First-principles data

Compound & Space group & Case & observed & Method & Remark & Result \\
\hline
B2 CdSc & No. 221 & - & - & r²SCAN & - & volume 21.8 Å³/atom \\
Pb2ScTaO6 & Pmm2 & on the lattice of Ba2ScTaO6 & - & GGA-PBE & - & mean distance to the nearest neighbour 2.077 Å; mean distance from the Pb site to its 12 nearest neighbours 2.961 Å \\
SrAl2SnO6 & P-3m1 & - & - & MACE-MPA-0 (machine-learned potential) & - & shear modulus (Hill average) 44.99 GPa; Young's modulus (Hill average) 122.5 GPa; elastic constant C11 164.8 GPa; elastic constant C12 115.0 GPa; elastic constant C13 140.0 GPa; elastic constant C33 273.2 GPa \\
PbSi5Ge6 & No. 156 & under uniaxial strain of +3% in the [0001] direction & - & r²SCAN & - & density of states within about 0.4 eV of the Fermi level 0.132 states/eV per atom; energy relative to the unstrained cell 9.112 meV/atom; uniaxial stress, positive in tension 4.314 GPa \\
FeB-type NiY & - & at p = 2.5 GPa & NiY (FeB type, Pnma) at ambient pressure: melting point 1070 °C & GGA-PBEsol & - & density of states within about 0.2 eV of the Fermi level 0.739 states/eV per atom; melting point 1352 K \\
MnCoLuO4 & No. 160 & - & - & PET-OMat-S (machine-learned potential) & - & shear modulus (Hill average) 55.94 GPa; Young's modulus (Hill average) 149.3 GPa; elastic constant C11 224.8 GPa; elastic constant C12 128.3 GPa; elastic constant C13 106.7 GPa; elastic constant C33 219.0 GPa \\
ordered In0.25Ga0.25Al0.5N & No. 82 & at p = 2.5 GPa & - & GGA-PBEsol & - & lowest optical phonon at the zone centre (negative if imaginary) 175.1 cm⁻¹; mean electronic relative permittivity 5.631 \\
calcite-type VBO3 & No. 167 & - & - & LDA & - & density of states within about 0.2 eV of the Fermi level 0.436 states/eV per atom; spin polarisation near the Fermi level 100 %; largest spin moment on one atom 1.873 μB \\
tetragonal SrZrO3 & I4/mcm & - & SrZrO3 (Pnma): formation enthalpy -1767.3 kJ/mol, or -3.6634 eV/atom (298 K) & GGA-PBE & doubtful & formation energy -3.29 eV/atom \\
Ni2CoPtSi4 & No. 6 & in the PtPdNi2Si4 lattice & - & GGA-PBEsol & - & mean distance to the nearest neighbour 2.321 Å; mean distance from the Co site to its 10 nearest neighbours 2.515 Å \\
SnSiGe2 & P-4m2 & - & - & GGA-PBE & - & formation energy 0.09 eV/atom \\
ordered Ta0.5Nb0.5Sb & No. 44 & - & - & MACE-MPA-0+D3(BJ) (machine-learned potential) & - & shear modulus (Hill average) 78.08 GPa; Young's modulus (Hill average) 201.9 GPa; Poisson's ratio (Hill average) 0.293; longitudinal speed of sound in a polycrystal 5.088 km/s; transverse speed of sound in a polycrystal 2.752 km/s; elastic Debye temperature 332.3 K \\
Al2B2As3P & No. 187 & - & - & PBE+D3(BJ) & without LO-TO splitting & highest zone-center phonon frequency 819 cm-1 \\
Bi2Te3 & - & nanosheet, under an in-plane biaxial strain of +0.5% & - & PBE0@PBE & - & ionization energy 5.98 eV \\
Zr2LaNaO6 & No. 123 & - & - & MACE-MPA-0 (machine-learned potential) & - & bulk modulus 166 GPa \\
SnMn3 & No. 194 & under biaxial strain of +0.5% in the (0001) plane & - & GGA-PBE & - & net magnetic moment 1.31 μB/atom \\
Sn6O & No. 162 & - & - & GFN1-xTB (tight binding) & doubtful: it relaxed to a cell whose proportions differ from the given one's by over 8% & volume 18.1 Å³/atom \\
ReSSe & No. 186 & - & - & PBE+D3(BJ) & - & bulk modulus 56 GPa \\
Ta2W & No. 164 & - & - & LDA & - & density of states within about 0.2 eV of the Fermi level 0.909 states/eV per atom \\
InB3N4 & P-6m2 & - & - & LDA & - & density of states within about 0.2 eV of the Fermi level 0.076 states/eV per atom \\
ordered Ga0.125Al0.875N & No. 156 & - & - & MS2 & - & mean electron effective mass 0.31 m_e \\
VS2 & - & nanosheet, in the WS2 lattice & - & LDA (VWN) & - & net magnetic moment 0.21 μB/atom \\
Ta2O5 & No. 139 & - & Ta2O5 (Pmmm): volume 12.73 Å³/atom (diffraction) & MACE-MPA-0+D3(BJ) (machine-learned potential) & - & volume 18.8 Å³/atom \\
MgLiN & No. 62 & biaxially strained by -4.5% in the (100) plane, cell otherwise fixed & - & GGA-PBEsol & without LO-TO splitting & highest zone-center phonon frequency 682 cm-1 \\